First-principles data

compound  symmetry  case  theory  remark  result  experimental value
Sn<sub>2</sub>OF<sub>2</sub>  C2/m  -  G0W0 with spin-orbit coupling  -  calculated E<sub>gap</sub> 4.62 eV  -
zinc blende aluminum arsenide  F-43m  -  DFT-r2SCAN  -  volume 22.9 Å³ per atom  volume 22.67 Å³/atom (diffraction)
TlSb<sub>3</sub>S<sub>5</sub>  P2<sub>1</sub>/c  -  r2SCAN+rVV10  -  min. optical phonon freq. (Γ point) 26 1/cm; highest optical phonon frequency for q → 0 including the nonanalytic term 352 1/cm; birefringence Δn at zero frequency 4.22; ω<sub>min</sub> of the polar optical modes 31 1/cm  -
Hf<sub>4</sub>Sb<sub>5</sub>Te<sub>3</sub>  Pmm2  -  DFT-r2SCAN  -  shear modulus G 48 GPa; modulus of elasticity 121 GPa  -
6H-SiC  P63mc  -  DFT-r2SCAN  -  highest principal lattice thermal conductivity (LTC) at 300 K from an r2SCAN phonon BTE calculation 420.91 W/m·K  -
AgCd2InS4  Cm  -  r2SCAN+rVV10  -  highest principal lattice thermal conductivity (LTC) at 300 K from an r2SCAN phonon BTE calculation 1.50 W/m·K  -
Be2SiC2  Ibca  -  r2SCAN+rVV10  -  bulk modulus K 203 GPa  -
GdFeO3  R3c  -  HSE06, on the structure from r2SCAN+U  -  high-frequency dielectric constant 5.08  -
Bi2Ta3Nb3S12  P-62m  temperature: 300  DFT-r2SCAN  without scattering by electrons  highest principal lattice thermal conductivity (LTC) at 300 K from an r2SCAN phonon BTE calculation 10.49 W/m·K; r2SCAN-BTE orientationally averaged lattice thermal conductivity at 300 K in the isotopically pure limit 7.88 W/m·K; lattice thermal conductivity along the a axis at 300 K from the Boltzmann transport equation with r2SCAN 10.49 W/m·K; κ<sub>L</sub> along b at 300 K (r2SCAN, phonon BTE) 10.49 W/m·K; κ<sub>L</sub>,c(300 K) from DFT (r2SCAN) + phonon BTE 2.46 W/m·K  -
Zn<sub>3</sub>As<sub>2</sub>Se<sub>6</sub>  I-43m  temperature: 900, bands: hse06, carriers: electrons, doping: 19  perturbation theory (r2SCAN)  -  optical dielectric constant (AMSET input) 6.3  -
NbAl<sub>5</sub>  P-62c  spin-orbit: if heavy  anisotropic Eliashberg theory in r2SCAN  -  anisotropic Eliashberg Tc with the r2SCAN functional (incl. SOC correction, if any) 13.4 K  -
Cs3RbPb2Si2  P-42c  -  DFT-HSE06  -  ΔH<sub>f</sub> -0.16 eV/atom  -